C44: calculated and measured

cubic BaTiO3 (Pm-3m)
- calculated, HSE06+D3: 144 GPa
- calculated, revTPSS: 125.8 GPa
- calculated, GGA-PBE: 120.4 GPa
- calculated, PBE0: 139 GPa
- calculated, GGA-PBEsol: 126 GPa
- calculated, BEEF-vdW: 121 GPa
- calculated, HSE: 138 GPa
- calculated, PET-OMat-S (machine-learned potential): 117.7 GPa
- lab: 119 GPa (cubic)
- lab: 108 GPa (cubic, single crystal, paraelectric phase)

UO2 (Fm-3m)
- calculated, DFT-LDA: 87.3 GPa
- calculated, GGA-PBE: 67.1 GPa
- calculated, r2SCAN+rVV10: 69.7 GPa
- calculated, r2SCAN0: 73 GPa
- calculated, optB86b-vdW: 75 GPa
- calculated, GGA-PBEsol: 78.9 GPa
- calculated, r²SCAN: 66.2 GPa
- calculated, r2SCAN+U: 65.4 GPa
- lab: 59.7 GPa (experiment of Fritz)
- lab: 64.1 GPa (fluorite, single crystal)

C40 VSi2 (P6422)
- calculated, GGA-PBEsol: 140.1 GPa
- calculated, PET-OMat-S (machine-learned potential): 120.7 GPa
- calculated, MACE-MPA-0 (machine-learned potential): 131.9 GPa
- calculated, GGA-PBE: 134.3 GPa
- calculated, r²SCAN: 146 GPa
- lab: 135.7 GPa (experimental value quoted from Chu et al. 1996)

PrB6 (Pm-3m)
- calculated, MACE-MPA-0 (machine-learned potential): 60.83 GPa
- calculated, r²SCAN: 81.4 GPa
- lab: 67 GPa (single crystal, 200 K, ultrasonic)

tetragonal ZrAl3
- calculated, GGA-PBE: 83.09 GPa
- calculated, PET-OMat-S (machine-learned potential): 76.98 GPa
- calculated, EAM (force field): 8.99 GPa
- calculated, r²SCAN: 91.1 GPa
- lab: 87.2 GPa (295 K)

ferroelectric LiTaO3 (R3c)
- calculated, r²SCAN: 95.62 GPa
- calculated, GGA-PBEsol: 97.43 GPa
- calculated, DFT-LDA: 102.5 GPa
- calculated, MACE-MPA-0+D3(BJ) (machine-learned potential): 96.31 GPa
- calculated, SevenNet-l3i5 (machine-learned potential): 67.93 GPa
- calculated, GGA-PBE: 85.73 GPa
- calculated, PET-OMAD-S (machine-learned potential): 96.69 GPa
- calculated, MACE-MPA-0 (machine-learned potential): 86.71 GPa
- lab: 96 GPa (single crystal, 298 K, constant field)
- lab: 96.8 GPa (trigonal, single crystal)

cubic RbMnF3
- calculated, r2SCAN+U: 30.1 GPa
- lab: 32 GPa (298 K, Brillouin light scattering)
- lab: 31.93 GPa (single crystal, 300 K, sound velocity)
- lab: 31.9 GPa (single crystal, 298 K, adiabatic)

defect stannite HgIn2Te4
- calculated, WC: 20.06 GPa
- calculated, HSE: 17.4 GPa
- calculated, revPBE: 13 GPa
- calculated, GGA-PBE: 14.8 GPa
- calculated, AM05: 16.3 GPa
- calculated, PBE0: 17.8 GPa
- calculated, r²SCAN: 17.66 GPa
- calculated, DFT-LDA: 20.6 GPa
- lab: 21.4 GPa (defect stannite, single crystal, 77 K, ultrasonic)

rock-salt LiCl (Fm-3m)
- calculated, r²SCAN: 27 GPa
- calculated, PBE0: 26.7 GPa
- calculated, GGA-PBEsol: 25.51 GPa
- calculated, optB88-vdW: 26.7 GPa
- calculated, HSE: 26.8 GPa
- calculated, DFT-LDA: 28.16 GPa
- calculated, BEEF-vdW: 26.8 GPa
- calculated, PET-OMat-S (machine-learned potential): 25.89 GPa
- lab: 24.9 GPa (rock salt, single crystal)
- lab: 24.89 GPa (NaCl type, single crystal, 299 K)

sphalerite ZnTe
- calculated, r2SCAN+rVV10: 34 GPa
- calculated, HSE: 32.1 GPa
- calculated, optB86b-vdW: 30 GPa
- calculated, BEEF-vdW: 27.7 GPa
- calculated, GGA-PBEsol: 32.34 GPa
- calculated, GGA-PBE: 29.59 GPa
- calculated, PBE0: 32.5 GPa
- calculated, DFT-LDA: 35.1 GPa
- lab: 30.8 GPa (cubic)

cubic perovskite KZnF3
- calculated, r²SCAN: 36.9 GPa
- calculated, GGA-PBE: 31.78 GPa
- calculated, PBE0: 35.9 GPa
- calculated, BLYP: 31.2 GPa
- calculated, HSE: 35.9 GPa
- calculated, revPBE: 31 GPa
- calculated, DFT-LDA: 34.57 GPa
- calculated, r2SCANh: 37.8 GPa
- lab: 38.1 GPa

wurtzite BeO (P63mc)
- calculated, MS2: 146 GPa
- calculated, r2SCAN+D3: 150 GPa
- calculated, GGA-PBE: 136.9 GPa
- calculated, DFT-LDA: 145 GPa
- calculated, r²SCAN: 147 GPa
- calculated, AM05: 136 GPa
- calculated, PBE0: 149 GPa
- calculated, HSEsol: 150 GPa
- lab: 148 GPa (bromellite)
- lab: 147.7 GPa (wurtzite, 298 K, ultrasonic)